crystal	space group	case	theory	V/N [Å^3/atom]	observed
Zr2SnS6	P-31m	-	r²SCAN+rVV10	23.2	-
Sr3Mg2Zn4Ga6	I4/mmm	-	r²SCAN	21.4	-
Pb2CuGe2O7	C2/c	-	r²SCAN	15.9	-
GaSi2As	I-42d	-	r²SCAN+rVV10	21.3	-
Ir3Ge7	Im-3m	no spin	r²SCAN	16.5	-
Na2TlBSe4	I-4	-	r²SCAN	25.9	-
hexagonal diplatinum silicide	-	-	GGA-PBE	14.9	Pt2Si (I4/mmm): volume 15.49 Å³/atom (diffraction)
YbCuAs2	P4/nmm	-	r²SCAN	18.5	volume 17.98 Å³/atom (diffraction)
Cs2Ra2SbBr3	R-3m	-	r²SCAN+rVV10	46.2	-
diiron triselenide (Fe2Se3)	Cmc21	-	r²SCAN	24.5	-
Zr4P3	R-3m	-	r²SCAN+rVV10	19.5	-
Ca3CoB	P4/nmm	-	r²SCAN	26.5	-
Li4NdPt2	P42/mnm	-	GGA-PBEsol	16.9	-
Pt8Cu5Al2	I4/m	-	r²SCAN	13.9	-
NbAl4	P4/nmm	-	r²SCAN	15.9	-
LiFeO2	P-4m2	-	r²SCAN+U	10.9	-
LuAlCl6	C2/c	-	r²SCAN+rVV10	30.1	-
CsGdPt4Ga2	P-6m2	-	r²SCAN	23.0	-
NaCa3RuO6	R-3c	-	r²SCAN	12.4	-
LaCuO	I4/mmm	-	GGA-PBE	21.3	-
LiCoGa2	Fm-3m	-	GGA-PBE	12.7	-
MgS2	Pa-3	-	HSEsol	18.5	-
RbHgScF6	Pmmm	-	r²SCAN+rVV10	19.1	-
Ho5In3	I4/mcm	-	r²SCAN	28.3	-